With DFT-LDA, we obtain for ScAl2N3 (space group P3m1) (on the lattice of GaAl2N3) a theoretical lowest direct bandgap of 3.023 eV. With HSE06@PBE, we obtain for K₂SrC₂O₆ (space group R3̄m) a theoretical lowest direct bandgap of 5.796 eV. Calculations on AlBP₂ (space group R3m) (at the lattice parameters of GaBP₂) with DFT-LDA yield a theoretical lowest direct bandgap of 1.575 eV. Calculations on zinc-blende CdSe (space group F-43m) (at 4 GPa) with HSE yield a theoretical lowest direct bandgap of 1.393 eV. Experiment gives CdSe (zincblende, F-43m) at ambient pressure a band gap of 1.7 eV (300 K). With GW (G0W0 from PBE), we obtain for CaCd2P2 (space group P-3m1) a theoretical lowest direct bandgap of 1.473 eV. As measured, CaCd2P2 (P-3m1) has a band gap of 1.58 eV (powder, photoluminescence). With TPSS, we obtain for alpha-NaFeO2-type NaInO₂ (space group R3̄m) (at the lattice parameters of CuInO₂) a theoretical lowest direct bandgap of 1.491 eV. In the lab, NaInO2 (R-3m) shows an optical gap of 3.85 eV (from a Tauc plot, at an unstated temperature, by diffuse reflectance, on a powder). Calculations on layered LiRhO₂ with HSE06@PBE yield a theoretical lowest direct bandgap of 3.341 eV. Calculations on B1 PbTe (under biaxial strain of +0.5% in the (001) plane) with GW (G0W0 from PBE) yield a theoretical lowest direct bandgap of 1.083 eV. Measurements on unstrained PbTe (rocksalt, Fm-3m) find a smallest direct gap of 0.32 eV (300 K, direct). With HSE06@PBE, we obtain for BeZnSeTe (space group P3m1) (under biaxial strain of +1.5% in the (0001) plane) a theoretical lowest direct bandgap of 2.105 eV. With revPBE+D3(BJ)+SOC, we obtain for Li₃As (space group Fm3̄m) a theoretical lowest direct bandgap of 3.431 eV. Calculations on wurtzite BP (under biaxial strain of +1% in the (0001) plane) with HSE yield a theoretical lowest direct bandgap of 3.601 eV. In experiments on BP (F-43m), the smallest direct gap is 4.25 eV (film, photo- and electroreflectance). Calculations on wurtzite GeC (space group P63mc) (+2% biaxial strain in the (0001) plane, other dimensions held) with B3LYP yield a theoretical lowest direct bandgap of 4.102 eV. With HSE06@PBE, we obtain for cubic Li₂S (under biaxial strain of +1.2% in the (111) plane) a theoretical lowest direct bandgap of 5.252 eV. With r2SCAN+rVV10, we obtain for wurtzite InP (space group P63mc) a theoretical lowest direct bandgap of 1.152 eV. In the lab, InP (P63mc) shows a band gap of 1.42 eV (nanostructure, 300 K, photoluminescence). With DFT-LDA, we obtain for half-Heusler LiZnN (10 GPa) a theoretical lowest direct bandgap of 1.247 eV. Measurements on LiZnN (F-43m) at ambient pressure find a band gap of 1.91 eV (at an unstated temperature). Calculations on rock-salt CdS with HSE06@PBE yield a theoretical lowest direct bandgap of 2.921 eV. In experiments on CdS (P63mc), the band gap is 2.42 eV (bulk). With r²SCAN, we obtain for BeZnS₂ (space group P4̄m2) ([100] axis strained uniaxially by +1%) a theoretical lowest direct bandgap of 3.599 eV. Calculations on Mg₃ZnO₄ (space group Pm3̄m) with PBE0@PBE yield a theoretical lowest direct bandgap of 5.858 eV. Calculations on Al₄AsP₃ (space group P4̄m2) with PBE0 yield a theoretical lowest direct bandgap of 2.974 eV. Calculations on CaMg2As2 (space group P-3m1) (+1.5% biaxial strain in the (0001) plane) with GLLB-SC yield a theoretical lowest direct bandgap of 2.799 eV. Calculations on cubic KTaO₃ (under biaxial strain of -3.6% in the (001) plane) with WC yield a theoretical lowest direct bandgap of 2.709 eV. Experimentally, unstrained KTaO3 (Pm-3m) has a smallest direct gap of 4.15 eV (295 K, spectroscopic ellipsometry). Calculations on rock-salt CaS (space group Fm3̄m) (3 GPa) with HSE06@PBE yield a theoretical lowest direct bandgap of 4.318 eV. In experiments on CaS (NaCl structure, Fm-3m) at ambient pressure, the smallest direct gap is 5.34 eV (2 K, at X). With GW (G0W0 from PBE), we obtain for rock-salt CaTe (space group Fm3̄m) (under biaxial strain of -2% in the (111) plane) a theoretical lowest direct bandgap of 3.784 eV. Calculations on wurtzite MgSe (1.5 GPa) with GW (G0W0 from PBE) yield a theoretical lowest direct bandgap of 4.215 eV. In the lab, MgSe (zinc blende, F-43m) at ambient pressure shows a band gap of 4.05 eV (300 K).